Calculated properties

| Crystal | Space group | System | Functional | Result | measured |
|---|---|---|---|---|---|
| Cs6AuCuO2 (cesium gold copper oxide) | P-6m2 | +0.5% biaxial strain in the (0001) plane | PBEsol | volume 36.4 Å³/atom | - |
| LiGaMo2O8 (lithium gallium molybdenum oxide) | P-1 | -2.4% biaxial strain in the (010) plane | PBEsol | volume 12.6 Å³/atom | unstrained LiGaMo2O8 (P-1): volume = 12.93 Å³/atom (293 K, diffraction) |
| Mg3Zn4O7 | Imm2 | +1.5% shear strain between [010] and [100] | rigid-ion Morse (force field) | energy relative to the unstrained cell 0.111 meV/atom; shear stress 0.200 GPa | - |
| ordered CsGeCl2.5Br0.5 | Cmmm | - | HSE06@PBE | calculated band gap 1.12 eV | - |
| GaBN2 | Pmm2 | - | r2SCAN+rVV10 | calculated band gap 2.64 eV | - |
| Hf3Ni2Si3 (hafnium nickel silicide) | Cmcm | - | PET-MAD-S 1.6 (machine-learned potential) | volume 15.0 Å³/atom | volume = 15.35 Å³/atom (diffraction) |
| B3 hafnium nitride | - | - | PET-MAD-S 1.6 (machine-learned potential) | energy relative to the P63/mmc structure 247.3 meV/atom | - |
| SiGe | C2/m | +1.5% biaxial strain in the (100) plane | GFN1-xTB (tight binding) | volume 23.6 Å³/atom | - |
| InBN2 | P-62m | - | rev-vdW-DF2 | volume 12.4 Å³/atom | - |
| Ti3MoN2 (titanium molybdenum nitride) | Imm2 | - | PET-OMAD-S (machine-learned potential) | shear modulus (Hill average) 97.24 GPa; Young's modulus (Hill average) 250.1 GPa | - |
| indium monosulfide | - | 2D slab, +3.2% uniaxial strain in its plane, at right angles to a shortest lattice vector | LDA | calculated smallest direct gap 1.806 eV | - |
| HfPtS4 (hafnium platinum sulfide) | P2/m | - | SevenNet-0+D3(BJ) (machine-learned potential) | lowest optical phonon at the zone centre (negative if imaginary) 42.48 cm⁻¹ | - |